Calculated properties

Compound & Space group & System & experiment & Functional & Remark & Highest-frequency Γ mode without LO–TO splitting [1/cm] \\
\hline
Bi4Cl4OSSe2 & Cm, monoclinic & [001] axis strained uniaxially by +1.5% & - & rVV10 & without LO-TO splitting & 405 \\
In2Te5 & I4/m, tetragonal & - & - & DFT-LDA & without LO-TO splitting & 192 \\
Ge4TaV & C2/m, monoclinic & - & - & HSE06 hybrid DFT & without LO-TO splitting & 263 \\
Cd7S5Se2 & R3m, rhombohedral & - & - & r2SCAN meta-GGA & without LO-TO splitting & 293 \\
B8 AlAs & - & [0001] axis strained uniaxially by -1% & unstrained AlAs (zinc blende, F-43m): highest zone-centre phonon = 363 cm⁻¹ (Raman) & DFT (PBEsol) & without LO-TO splitting & 402 \\
Br6Pb2Sn & R-3m, rhombohedral & at 3 GPa & - & rVV10 & without LO-TO splitting & 171 \\
AlBGa2P4 & Amm2, orthorhombic & [010] axis strained uniaxially by -1.5% & - & DFT (PBEsol) & without LO-TO splitting & 629 \\
Nb3Zn & Pm-3m, cubic & in the unit cell of Zr3Zn & - & DFT (PBEsol) & without LO-TO splitting & 157 \\
Na2RbS6Sc3 & Cm, monoclinic & - & - & PET-OMAD-S (machine-learned potential) & without LO-TO splitting & 341 \\
Na4P2Ra & R-3m, rhombohedral & [1-100] axis strained uniaxially by -1% & - & DFT (PBEsol) & without LO-TO splitting & 244 \\
O2Sr & Immm, orthorhombic & - & O2Sr (I4/mmm): highest zone-centre phonon = 865 cm⁻¹ (powder, Raman) & DFT (PBEsol) & without LO-TO splitting & 890 \\
Cd2SSe & I41/amd & at 2 GPa & - & optB88-vdW & without LO-TO splitting & 244 \\
Ge3Se8Sn & P-4, tetragonal & - & - & DFT (PBEsol) & without LO-TO splitting & 304 \\
epsilon-OTi & - & (0001) biaxial strain, ε = +1.5% & - & r2SCAN meta-GGA & without LO-TO splitting & 560 \\
As3KMg4 & R-3m, rhombohedral & - & - & r2SCAN+D3(BJ) & without LO-TO splitting & 360 \\
Pb4Ge2S3Se3 & C2/m & - & - & MACE-MPA-0 (machine-learned potential) & without LO-TO splitting & 207 \\